Compound & Symmetry & Case & experiment & Functional & Cell volume per atom [Å^3/atom] \\
\hline
tetragonal Ir$_{5}$Ni & P4/mmm & - & - & HISS & 13.3 \\
Ti3Ru4Pt & Pmmm & - & - & MACE-MPA-0 (machine-learned potential) & 14.6 \\
trigonal KCdSbBr$_{6}$ & P312 & - & - & r2SCAN meta-GGA & 35.9 \\
tetragonal CdCuOS & P4/nmm & -1.5% biaxial strain in the (100) plane & - & r2SCAN meta-GGA & 15.9 \\
orthorhombic Hf$_{3}$CO$_{2}$ & Immm & +2% biaxial strain in the (001) plane & - & r2SCAN meta-GGA & 12.3 \\
Cu2ZnSnS4 & I-4 & +1.2% biaxial strain in the (001) plane & unstrained Cu2ZnSnS4 (I-4): volume 20.02 Å³/atom (293 K, diffraction) & HISS & 20.1 \\
cubic MoIr$_{7}$ & Fm$\bar{3}$m & - & - & GFN1-xTB (tight binding) & 15.7 \\
orthorhombic Zr$_{3}$Zn & Pmmm & - & - & WC & 19.9 \\
Hg3S2Te & P63mc & - & - & PBEsol+D3(BJ) & 28.0 \\
tetragonal YCoAl$_{5}$ & P4/mmm & +3% uniaxial strain along [100] & - & r2SCAN meta-GGA & 17.4 \\
orthorhombic InSn$_{2}$ & Pnnm & - & - & PET-MAD-S 1.6 (machine-learned potential) & 30.1 \\
AgBr3 & R-3m & - & - & GFN1-xTB (tight binding) & 31.5 \\